DFT results

At the r2SCAN level, ScKRb2As2O6 (space group P-3m1) shows an energy of formation of -2.15 eV/atom.

At the HSE06 level, Rb2NiP2 (space group Ibam) shows a computed band gap of 0.00 eV.

At the r2SCAN level, Cr2NiO4 (space group Imma) shows a largest atomic moment of 2.38 μB, a magnetisation of 0.16 T and a lead of parallel spins over the best other order of -87.9 meV per magnetic atom. As measured, Cr2NiO4 (Fddd) has an ordered moment of 1.83 μB (for Ni, 2 K, neutron powder diffraction). As measured, Cr2NiO4 (spinel, Fd-3m) has a saturation moment per atom of 0.0457 μB.

At the PBE level, Co2HoGe2 (space group I4/mmm) shows a shear modulus of 71 GPa and a Young's modulus of 180 GPa.

At the HSE06 level, LiCo2O3 (space group C2/m) shows a computed band gap of 3.12 eV.

At the r²SCAN+U level, MnLaSrO4 (space group I4mm) shows a density of 6.07 g/cm³, an energy above competing phases of 1 meV/atom and a states at Fermi level of 0.15 per eV per atom.

At the PBE level, vacancy-ordered double perovskite ZrCs2Cl6 shows a volume of 34.7 Å³/atom. In experiments on ZrCs2Cl6 (Fm-3m), the volume is 31.50 Å³/atom (diffraction).

According to r2SCAN, UCaF6 (space group P-6) has a density of 5.67 g/cm³ and a cohesive energy of 5.72 eV/atom.

According to r2SCAN, Ga2NiCoGe (space group P3m1) has a shear modulus of 74 GPa and a Young's modulus of 191 GPa.

At the r²SCAN+U level, eldfellite-type NaVS2O8 (remark: the magnetic order is undecided) shows a net moment of 0.00 μB/atom.

At the r²SCANh level, MoF3 (space group R-3c) shows a net moment of 0.00 μB/atom.

At the r²SCANh level, CsAs3O4Cl2 (space group C2) shows a volume of 22.3 Å³/atom.

According to r2SCAN, NaRh4SbAs2 (space group P4/mmm) has an energy of formation of -0.54 eV/atom.

At the HSE06 level, InSeCl (space group P-3m1) shows a computed band gap of 2.40 eV.

According to r²SCAN+U+rVV10, FeIrSeCl5 (space group P-1) (remark: the magnetic order is undecided) has a largest atomic moment of 3.55 μB, a magnetisation of 0.00 T and a lead of parallel spins over the best other order of 0.0 meV per magnetic atom.

At the r²SCAN+U level, TaCr2O6 (space group P21) shows a volume of 10.4 Å³/atom.

According to r2SCAN, CdSr2Br6 (space group R-3m) has an energy of formation of -1.91 eV/atom.

At the HSE06 level, Pd3S4Cl2 (space group C2/m) shows a computed least direct gap of 1.82 eV.

According to r2SCAN, Na2MnSO4F2 (space group C2/c) has a largest atomic moment of 4.16 μB, a magnetisation of 0.00 T and a lead of parallel spins over the best other order of -4 meV per magnetic atom.

According to r2SCAN, AuGdLa (space group Pnma) has a density of 9.47 g/cm³, an energy above competing phases of 11 meV/atom, a cohesive energy of 4.40 eV/atom and a states at Fermi level of 0.77 per eV per atom.

According to r2SCAN, Nb2P5 (space group P21/m) has a volume of 16.0 Å³/atom.

According to r2SCAN, PdMgTl2F6 (space group I4/mmm) has a density of 6.97 g/cm³, an energy above competing phases of 42 meV/atom and a cohesive energy of 3.86 eV/atom.

According to r2SCAN, Cs2AgPdCl5 (space group P4/mmm) has a shear modulus of 10 GPa and a Young's modulus of 27 GPa.

According to r2SCAN, Sc2Ni2Ge (space group P4/mbm) has a shear modulus of 40 GPa and a Young's modulus of 108 GPa.

At the PBE level, KGdS2 (space group R-3m) shows a volume of 26.8 Å³/atom. Experiment gives it a volume of 26.29 Å³/atom (293 K, diffraction).

According to a study of an altermagnet's splitting in HSE06 (with r²SCAN's k-mesh correction), TcF4 (space group Cmce) (remark: from a coarse k-mesh) has a mean altermagnetic splitting in HSE06 of 0.016 eV.

At the r2SCAN level, NaGeH3 (space group R3m) shows a density of 1.80 g/cm³ and a cohesive energy of 2.44 eV/atom.

At the r²SCAN+rVV10 level, VRbF3 (space group P63/mmc) shows a density of 4.32 g/cm³, an energy above competing phases of 33 meV/atom and a cohesive energy of 4.79 eV/atom.

At the PBEsol against the same mixture level, ScBeYO4 (space group Pnma) (compare: mixture) shows an energy in PBEsol above the mixture of its competing phases of 25 meV per atom.

At the HSE06 level, Sr2SO4F2 (space group C2) shows a computed least direct gap of 7.46 eV.

At the HSE06 level, CaSb2 (space group P21/m) shows a computed band gap of 0.00 eV. In the lab, it shows a band gap of 0 eV (a metal, no gap).

According to r2SCAN, a zinc-blende InSb(331) slab has a surface energy of 0.58 J/m2.